| Compound | Symmetry | System | Theory | Remark | Theoretical band gap [eV] | lab value |
|---|---|---|---|---|---|---|
| Cu2TeBr6 | #148 | -1.2% uniaxial strain along [1-100] | rVV10 | - | 1.03 | - |
| ZrAgIn | F-43m | - | WC | - | 0.00 | - |
| TaV3C4 | #221 | - | HISS | - | 0.00 | - |
| MgPb7SSe7 | #156 | - | M05-2X | doubtful: the cells may differ in a second way, such as a distortion that only some of them made, so their differences needn't come from the stated change | 3.92 | - |
| cobalt monophosphide (CoP) | #62 | - | PBEsol+DMFT | - | 0.00 | - |
| Fr2Ag5AuS4 | #12 | - | DFT-HSE06 | - | 2.79 | - |
| Al2WO6 | #162 | -1.2% biaxial strain in the (0001) plane | DD-r2SCANH | - | 4.60 | - |
| Na2LiAs | #194 | - | HSEsol | - | 1.08 | - |
| SrMg2In3Pd2 | #8 | - | DFT-HSE06 | - | 0.00 | - |
| ZnGa2GeN4 | #121 | on the lattice of ZnAl2GeN4 | DFT-HSE06 | - | 3.33 | unstrained ZnGa2GeN4 (alloy, P63mc): band gap 3.02 eV |
| LiHfPtGa | F-43m | - | TASK | - | 1.79 | - |
| Ti4PAsBi2 | P2/m | - | r2SCAN+SOC | - | 0.00 | - |
| BaCaPtO3 | #12 | - | vdW-DF2 | - | 0.72 | - |
| Mo4Al | #87 | - | DFT-HSE06 | - | 0.00 | - |
| Li2AgSbS4 | #121 | - | DD-RSH-CAM | - | 3.16 | - |
| Li3NbS3Te | #160 | +1% biaxial strain in the (0001) plane | DFT-PBEsol | - | 2.23 | - |
| zincblende cadmium sulphide | #216 | - | DFT-HSE06 | - | 1.90 | band gap 2.4 eV (sphalerite) |
| MgCd4Se3S2 | #5 | - | DFT-PBEsol | - | 1.04 | - |
| pyrite-type magnesium peroxide | - | - | LDA (VWN) | - | 4.07 | MgO2 (Pa-3): optical gap 4.41 eV (nanostructure, UV-Vis absorption) |
| L12 TiPd3 | Pm-3m | -1.5% biaxial strain in the (111) plane | HISS | - | 0.00 | - |
| zinc-blende MgSe | F-43m | - | HSE12 | - | 3.95 | band gap 4.05 eV (zinc blende, 300 K) |
| Mg2CdHgSe4 | Pm | +0.5% biaxial strain in the (100) plane | DFT-HSE06 | - | 1.74 | - |
| lithium orthoniobate (Li3NbO4) | #139 | +1.5% biaxial strain in the (110) plane | B3PW91 | - | 2.92 | - |
| MoAl | #8 | - | HISS | - | 0.00 | - |